{"formula": "NiWO4", "sg": "P2/c, monoclinic", "case": "arsenic substitutional on tungsten, with 25% arsenic", "xc": "BEEF-vdW", "remark": "not the ground state", "net spin moment of the cell [μB]": 7, "largest spin moment on one atom [μB]": 1.517}
{"formula": "ZrPdTe4", "sg": "P-3m1", "case": "neutral Pd vacancy, 24-atom cell", "xc": "DFT (r2SCAN)", "density of states within about 0.4 eV of the Fermi level [states/eV per atom]": 0.526}
{"formula": "Sc2AlSi2", "sg": "P4/mbm, tetragonal", "case": "neutral boron interstitial defect, relative to the pure elements, supercell of 30 atoms", "xc": "rVV10", "remark": "doubtful: it includes the strain energy of another functional's geometry", "formation energy [eV]": 1.1}
{"formula": "Y2PdAs2 (11-20)", "sg": "P6_3mc, hexagonal", "case": "6.4 Å thick", "xc": "HISS", "remark": "doubtful: this k-mesh is coarse for a metal", "ionization energy [eV]": 4.2}
{"formula": "Fe3Co5Pd2", "sg": "P3m1, trigonal", "xc": "SevenNet-0 (machine-learned potential)", "bulk modulus [GPa]": 135}
{"formula": "Ta2Co3", "sg": "Fdd2, orthorhombic", "xc": "DFT (r2SCAN)", "volume [Å³ per atom]": 13}
{"formula": "TaWMo2 (100)", "sg": "Immm, orthorhombic", "case": "11.1 Å thick", "xc": "DFT (PBEsol)", "surface energy [J/m²]": 3.9}
{"formula": "zircon-type ScVO4 (110)", "sg": "I4_1/amd, tetragonal", "case": "12.0 Å thick", "xc": "hybrid DFT (HSE06)", "computed smallest direct gap [eV]": 4.088, "measured": "bulk ScVO4 (I41/amd): optical gap = 3.49 eV (77 K, lowest band of the luminescence excitation spectrum)"}
{"formula": "Pd2CuIn3", "sg": "P4/mmm, tetragonal", "xc": "DFT (r2SCAN)", "volume [Å³ per atom]": 17}
{"formula": "NbV3O10", "sg": "P1, triclinic", "xc": "DFT (PBEsol)", "remark": "doubtful: it relaxed to a cell whose proportions differ from the given one's by over 8%", "volume [Å³ per atom]": 13}
{"formula": "Ca2Ir4Ga3Al", "sg": "P-4m2, tetragonal", "case": "neutral gallium vacancy (4-fold site), relative to the pure elements, supercell of 30 atoms", "xc": "DFT (r2SCAN)", "formation energy [eV]": 2.4}
{"formula": "Ba2MgUO6", "sg": "Fm-3m, cubic", "case": "fluorine substitutional on oxygen, 1 out of 18", "xc": "DD-RSH-CAM", "computed gap between filled and empty levels [eV]": 4.089, "net spin moment of the cell [μB]": 1, "largest spin moment on one atom [μB]": 1.107}
{"formula": "AgVF6", "sg": "R-3, rhombohedral", "case": "gold substitutional on silver, 1 out of 4", "xc": "DFT (r2SCAN)", "lattice constant a [Å]": 5.138, "mean distance from the doped site to its 6 nearest neighbours [Å]": 2.381, "change in volume per atom [%]": 0.017}
{"formula": "Pt5Cu", "sg": "C2/m", "case": "(110) surface, 10.7 Å film", "xc": "WC", "remark": "doubtful: it includes the strain energy of another functional's geometry", "surface energy [J/m²]": 2.3}
{"formula": "Ir3Ni", "sg": "P4/mmm, tetragonal", "case": "platinum substitutional on nickel, 1 out of 8", "xc": "DFT (PBEsol)", "density of states within about 0.4 eV of the Fermi level [states/eV per atom]": 1.158}
{"formula": "Ga4SnSb2Te", "sg": "I-42m, tetragonal", "case": "arsenic substitutional on tellurium, 1 out of 4", "xc": "SG4", "remark": "doubtful: it includes the strain energy of another functional's geometry", "substitution energy [eV]": 0.2}